DFT results

antifluorite dimagnesium stannide, under 4.5 GPa pressure
functional: PBE+D3(BJ)
remark: doubtful: the gap is so narrow that the bands may be crossed or inverted
calculated min. direct gap: 1.977 eV
measured: Mg2Sn (Fm-3m) at ambient pressure: smallest direct gap = 1.2 eV

CsAuCuCl₃ [Ama2, #40]
functional: PBE
electron band mass: 1.12 m0

Zr2TiVSi4 [Pmmm], at 7.5 GPa
functional: PBE
V/N: 15.1 A^3/atom

Zr₂Sn₂SSe₇, two-dimensional structure, uniaxial ΔL/L_0 = +2.4% along the in-plane direction orthogonal to a shortest lattice vector
functional: r2SCAN+rVV10
electronic DOS in a window of about ±0.2 eV centered on the Fermi energy: 0.145 states/eV per atom

Ge₃ZrO₈ [P4̄m2, #115]
functional: LDA
calculated band gap E_g: 1.46 eV

La₂NiZnO₆ [R3̄, #148]
functional: HSE06
calculated band gap E_g: 2.01 eV

LiBiH₆ [R3̄, #148]
functional: PET-MAD-S 1.6 (machine-learned potential)
compression modulus: 6 GPa

Cd₂SeTe [Pmc2₁, #26]
functional: MACE-MPA-0+D3(BJ) (machine-learned potential)
V/N: 31.8 A^3/atom

scandium orthoaluminate (ScAlO₃) [Cm, #8]
functional: PBEsol
compression modulus: 130 GPa
measured: ScAlO3 (orthorhombic perovskite, Pnma): bulk modulus = 218 GPa (298 K)

Sn₂WReS₈ [Pmm2, #25]
functional: PET-OMat-S (machine-learned potential)
remark: without LO-TO splitting
top zone-centre optical mode: 449 cm^-1

BiSb₃Te₆ [R3m, #160], biaxially strained by +0.5% in the (0001) plane
functional: LDA
V/N: 31.6 A^3/atom

Al₂BN₃, two-dimensional structure, biaxial strain ε_∥ = +2%
functional: r²SCAN
lowest optical phonon frequency at Γ (imaginary shown as negative): 224.9 cm^-1

2H-aluminium nitride, strained +2.4% in shear between [0001] and [11̄00]
functional: PBE
mean distance to the closest neighbouring atom: 1.898 Å
d_min(N–first shell): 1.896 Å
first-shell N bond distance (max.): 1.914 Å

TaVWC₂ [R3m, #160]
functional: RPBE
remark: doubtful: it includes the strain energy of another functional's geometry
ΔE_f: -0.37 eV atom⁻¹

W2MoS3Se3, sheet, +1% biaxial strain in its plane
functional: PBE0@PBE
calculated band gap E_g: 2.74 eV

Y₂ScInN₄ [R3m, #160], biaxially strained by -3.6% in the (0001) plane
functional: PBE
V/N: 12.8 A^3/atom

Si₃C₂Sn [P3m1, #156]
functional: LDA
electronic DOS in a window of about ±0.2 eV centered on the Fermi energy: 0.268 states/eV per atom

TiTa₂NbSi₈ [Pmm2, #25]
functional: MACE-MPA-0 (machine-learned potential)
V/N: 14.6 A^3/atom

Mg₂ZnO₃ [P3̄m1, #164], biaxially strained by +2% in the (0001) plane
functional: PBEsol
strain perpendicular to the (0001) plane: -1.059 %

MgAl₂ZrO₆ [Imm2, #44]
functional: SevenNet-0 (machine-learned potential)
remark: without LO-TO splitting
top zone-centre optical mode: 741 cm^-1

InGa₃Se₃S [P3m1, #156]
functional: PET-MAD-S 1.6+D3(BJ) (machine-learned potential)
remark: without LO-TO splitting
top zone-centre optical mode: 316 cm^-1

Sr₂Bi₂Se₅ [P3̄m1, #164]
functional: rev-vdW-DF2
compression modulus: 39 GPa

TiO2 [Pnma], -4.5% biaxial strain in the (001) plane, other dimensions held
functional: PBEsol
static relative permittivity: 11.8
measured: unstrained TiO2 (rutile, P42/mnm): static permittivity = 100 (ceramic)

Al₃NP₂ [P3m1, #156], +3% (0001) biaxial strain, out-of-plane dimension fixed
functional: B3LYP
calculated min. direct gap: 1.457 eV

ScAuGe [P4₂22, #93]
functional: PBEsol
electronic DOS in a window of about ±0.4 eV centered on the Fermi energy: 0.675 states/eV per atom
ΔE vs. F4̄3m order: 419.0 meV atom⁻¹

MoSSe [P6₃mc, #186]
functional: HSE06+D3(BJ)
calculated band gap E_g: 1.18 eV
measured: MoSSe (P3m1): band gap = 1.96 eV (film, 1 layer, 13 K, scanning tunnelling spectroscopy)

WMoN2 [P-6m2], +2.4% biaxial strain in the (0001) plane
functional: vdW-DF-C09
electronic DOS in a window of about ±0.4 eV centered on the Fermi energy: 0.456 states/eV per atom

La₂MnSiO₆ [P4/mmm, #123]
functional: PBEsol
electronic DOS in a window of about ±0.2 eV centered on the Fermi energy: 0.209 states/eV per atom
DOS spin polarization near E_F: -68.03 %
largest atomic spin magnetic moment: 3.020 μ_B

zirconium(IV) silicate (ZrSiO₄) [Imm2, #44], strained +1.2% in shear between [100] and [001]
functional: PBE
strain energy per atom: 0.150 meV atom⁻¹
shearing stress (τ): 0.211 GPa

Sn₂SSe, two-dimensional structure, at the lattice parameters of Ge₂SSe
functional: LDA
ionization potential: 4.38 eV

ScCdInO₄ [R3m, #160], under 5 GPa pressure
functional: PBEsol
remark: without LO-TO splitting
top zone-centre optical mode: 607 cm^-1

NbWTe₄, two-dimensional structure
functional: PBEsol
remark: doubtful
ΔE_f: -0.20 eV atom⁻¹